Formula	Symmetry	System	Functional	Remark	Result	measured
rhombohedral NaLuS$_2$	R$\bar{3}$m, #166	+3% (0001) biaxial strain	PBEsol	-	frequency of the lowest Γ-point optical mode (negative values denote imaginary frequencies) 115.0 cm-1; average electronic part of the relative permittivity 5.412; long-wavelength refractive index n$_∞$ averaged over polarisation directions 2.326; optical anisotropy Δn (n$_e$ − n$_o$) -0.346	-
tetragonal CaGd$_2$InS	P4/mmm, #123	-	PBEsol	not the ground state	volume 28.0 Å³/atom	-
orthorhombic LuGeBi	Cmcm, #63	-	HSEsol	-	electronic DOS in a window of about ±0.2 eV centered on the Fermi energy 0.345 states/eV per atom	-
tetragonal YScAg	I4mm, #107	-	AM05	-	electronic DOS in a window of about ±0.2 eV centered on the Fermi energy 1.730 states/eV per atom; average electron speed at the Fermi level 1.892 10⁵ m/s	-
RuPdNi2Ge2	P4mm	-	MACE-MPA-0 (machine-learned potential)	-	volume 13.4 Å³/atom	-
tetragonal Ba$_2$SrZn	P4/mmm, #123	-	rMS-RPBEl	-	electronic DOS in a window of about ±0.2 eV centered on the Fermi energy 1.184 states/eV per atom; average electron speed at the Fermi level 2.952 10⁵ m/s	-
orthorhombic HfGe$_2$	Cmcm, #63	+2% [001] uniaxial strain	PBEsol	-	theoretical band gap E$_g$ 0.00 eV	unstrained HfGe2 (Cmcm): band gap = 0 eV (a metal, no gap)
rhombohedral CdZn$_3$Se$_3$Te	R3m, #160	-	HSE06	-	theoretical minimum direct energy gap 1.445 eV	-
trigonal TiW$_2$RuN$_4$	P$\bar{3}$m1, #164	-	r2SCAN+SOC	-	electronic DOS in a window of about ±0.2 eV centered on the Fermi energy 0.614 states/eV per atom	-
monoclinic Li$_2$PbCl$_4$	C2/m, #12	-	PBEsol	-	aggregate shear-wave velocity V$_S$ 1.324 km s⁻¹; Θ$_D$ (elastic) 149.1 K	-
rhombohedral CoNiGe$_2$Si$_2$	R$\bar{3}$m, #166	-	PBEsol	-	enthalpy of formation -0.37 eV atom⁻¹	-
orthorhombic LaSeO	Cmce, #64	-	r2SCAN	-	enthalpy of formation -2.84 eV atom⁻¹	-
orthorhombic TiPdGeSi	Pmn2$_1$, #31	-	PBEsol	-	enthalpy of formation -0.49 eV atom⁻¹	-
orthorhombic TiHfWC$_3$	Imm2, #44	-	vdW-DF-C09	-	electronic DOS in a window of about ±0.2 eV centered on the Fermi energy 0.300 states/eV per atom	-
orthorhombic WAlO$_4$	Cmmm, #65	+1.2% (010) biaxial strain	LDA	-	electronic DOS in a window of about ±0.2 eV centered on the Fermi energy 0.228 states/eV per atom	-
monoclinic In$_6$P$_4$SbAs	Cm, #8	+3% (010) biaxial strain	HSE06	-	theoretical band gap E$_g$ 0.00 eV	-
tetragonal V$_2$Ni$_3$	I4/mmm, #139	-	PBEsol	-	electronic DOS in a window of about ±0.2 eV centered on the Fermi energy 0.993 states/eV per atom; modulus of rigidity (Hill average) 86.50 GPa; Hill Young's modulus E$_H$ 230.4 GPa; C$_{11}$ 387.0 GPa; C$_{12}$ 105.6 GPa; C$_{13}$ 184.0 GPa	-
orthorhombic Ca$_2$CdAsSb	Cmc2$_1$, #36	-	PBEsol	-	volume 26.9 Å³/atom	-
trigonal ZrTaSnS$_6$	P3m1, #156	-	r2SCAN+D3(BJ)	without LO-TO splitting	ω$_{max}$(Γ) 377 cm-1	-
tetragonal InGa$_2$Sb$_3$	I$\bar{4}$m2, #119	-	r2SCAN	-	volume 30.9 Å³/atom	-
orthorhombic Ag$_2$ZnSiSe$_3$S	Pmn2$_1$, #31	-	r2SCAN	-	D$_{calc}$ 5.151 g/cc; mean nearest-neighbour (NN) spacing 2.323 Å; lattice constant a 7.702 Å; unit-cell edge length b 7.281 Å; c lattice constant 6.647 Å; S–neighbour distance averaged over the 4 closest atoms 2.392 Å	-
tetragonal Ge$_2$C$_3$	I$\bar{4}$m2, #119	-	PBEsol	without LO-TO splitting	ω$_{max}$(Γ) 957 cm-1	-
α′-Ga$_2$S$_3$	Cc, #9	-	PET-OMAD-S (machine-learned potential)	without LO-TO splitting	ω$_{max}$(Γ) 393 cm-1	highest zone-centre phonon = 407 cm⁻¹ (powder, Raman scattering)
cubic Zn$_3$Al	Pm$\bar{3}$m, #221	-	PBEsol	-	electrical resistivity at 300 K 4.2 micro-ohm cm	-